First-principles data

r²SCAN gives K (potassium) [Im-3m] an isotropic modulus of rigidity of 1.28 GPa, an isotropic modulus of elasticity E of 3.41 GPa, a polycrystalline Poisson's ratio ν of 0.336, an elastic constant C11 of 4.0 GPa, an elastic constant C12 of 3.2 GPa and an elastic constant C13 of 3.2 GPa. Measurements on it find a shear modulus of 1.3 GPa (bcc), a Young's modulus of 3.53 GPa (bcc, 90 K), a Poisson's ratio of 0.35 (bcc, 298 K, annealed), a C11 of 3.7 GPa (300 K) and a C12 of 3.15 GPa (single crystal).